{"compound": "orthorhombic ordered FeAs0.5Sb0.5", "space_group": "Amm2", "system": "+3% biaxial strain in the (001) plane", "method": "PET-OMat-S (machine-learned potential)", "mean atomic volume [Å³ per atom]": 16.4}
{"compound": "LuBa2Cu3O6", "space_group": "P4/mmm", "system": "-1% biaxial strain in the (110) plane", "method": "r²SCAN", "density of states within about 0.4 eV of the Fermi energy [states/eV per atom]": 0.319, "E_strained − E_unstrained [meV/atom]": 1.768, "avg. in-plane stress (+ = tension) [GPa]": -2.074}
{"compound": "MnFePtNi", "space_group": "Pmmm", "system": "+3% biaxial strain in the (010) plane, other dimensions held", "method": "PBE", "remark": "not the ground state", "computed band gap [eV]": 0.00}
{"compound": "AgAu4Pd", "space_group": "P-6m2", "system": "at 9 GPa", "method": "r²SCAN", "computed band gap [eV]": 0.00}
{"compound": "cubic perovskite strontium stannate", "system": "+2% uniaxial strain along [111], other dimensions held", "observed": "unstrained SrSnO3 (orthorhombic perovskite, Pnma): band gap = 4.27 eV (indirect)", "method": "PBE", "remark": "doubtful", "computed band gap [eV]": 0.70}
{"compound": "orthorhombic tridymite (silica)", "space_group": "C2221", "method": "PBE+D3", "remark": "doubtful", "direction-averaged hole mass mh (harmonic mean) [m_e]": 2.424}
{"compound": "trigonal Sc2InGaO6", "space_group": "P-3m1", "method": "PBEsol", "direction-averaged hole mass mh (harmonic mean) [m_e]": 0.676, "shear modulus (VRH average) [GPa]": 44.17, "VRH-averaged elastic modulus E [GPa]": 121.8, "C11 [GPa]": 250.6, "C12 [GPa]": 210.1}
{"compound": "monoclinic ordered Ge0.5Si0.5O2", "space_group": "Cc", "method": "HSE06", "computed band gap [eV]": 5.91}
{"compound": "SrHg2Si2", "space_group": "Imm2", "system": "+2.4% biaxial strain in the (001) plane", "method": "PBE", "longest Si bond length in the first coordination shell [Å]": 2.814, "out-of-plane strain normal to (001) [%]": -1.515}
{"compound": "BiSbSeTe2", "system": "sheet, +1.5% biaxial strain in its plane", "method": "PBE", "remark": "doubtful", "valence band maximum below the vacuum level [eV]": 5.18}
{"compound": "rhombohedral HfZr2Al2N5", "space_group": "R-3m", "system": "on the lattice of HfZr2V2N5", "method": "WC", "density of states within about 0.2 eV of the Fermi energy [states/eV per atom]": 0.237}
{"compound": "Ge4SSeTe2", "space_group": "Pm", "system": "-1% biaxial strain in the (001) plane", "method": "r²SCAN", "computed direct gap Eg,dir [eV]": 0.701}
{"compound": "orthorhombic TiMoAl2", "space_group": "Amm2", "method": "EAM (force field)", "lowest zone-centre optic mode frequency (negative when imaginary) [cm⁻¹]": 24.06}
{"compound": "rhombohedral Bi2FeAlO6", "space_group": "R3", "system": "-0.75% biaxial strain in the (0001) plane", "method": "PBE", "highest spin magnetic moment among all atomic sites [μ_B]": 3.958, "E_strained − E_unstrained [meV/atom]": 1.576, "avg. in-plane stress (+ = tension) [GPa]": -2.444}
{"compound": "monoclinic Sn2GeSiO8", "space_group": "P2/m", "system": "+1.5% biaxial strain in the (001) plane", "method": "rigid-ion Morse (force field)", "mean atomic volume [Å³ per atom]": 10.5}
{"compound": "trigonal InGa3Se2S2", "space_group": "P3m1", "system": "-3% uniaxial strain along [1-100]", "method": "r²SCAN+D4", "E_strained − E_unstrained [meV/atom]": 6.432, "uniaxial stress σ (positive in tension) [GPa]": -2.819}
{"compound": "Ge3HfSn2O9", "space_group": "P4mm", "method": "r²SCAN", "direction-averaged hole mass mh (harmonic mean) [m_e]": 1.469}
{"compound": "Cs4V2S5", "space_group": "Cm", "system": "-0.8% biaxial strain in the (010) plane", "method": "PBEsol", "cell length a [Å]": 11.75, "b [Å]": 7.883, "c lattice constant [Å]": 9.367, "D_calc [g/cm³]": 3.047, "⟨dNN⟩ [Å]": 2.623, "minimum first-shell distance around V [Å]": 2.155}
{"compound": "β-silicon nitride", "system": "started as P63/m", "observed": "electronic permittivity = 4", "method": "PBEsol", "lowest zone-centre optic mode frequency (negative when imaginary) [cm⁻¹]": 174.0, "⟨ε∞⟩": 4.317}
{"compound": "cubic titanium orthosilicate", "space_group": "F-43m", "system": "at 5 GPa", "method": "r²SCAN", "mean atomic volume [Å³ per atom]": 19.7}
{"compound": "Sn4S5Se3", "space_group": "R3m", "system": "+1.6% biaxial strain in the (0001) plane", "method": "MACE-MPA-0 (machine-learned potential)", "E_strained − E_unstrained [meV/atom]": 3.191, "avg. in-plane stress (+ = tension) [GPa]": 1.251}
{"compound": "monoclinic palladium bromide", "space_group": "C2/c", "observed": "volume = 27.39 Å³/atom (diffraction)", "method": "LDA", "mean atomic volume [Å³ per atom]": 24.8}
{"compound": "monoclinic Mn3GeO4", "space_group": "Cm", "system": "+2% uniaxial strain along [010], other dimensions held", "method": "rev-vdW-DF2", "magnetic moment per atom [μB/atom]": 1.69}
{"compound": "Hf3TiO8", "space_group": "Pmm2", "method": "SevenNet-0 (machine-learned potential)", "ΔHf [eV atom⁻¹]": -3.38}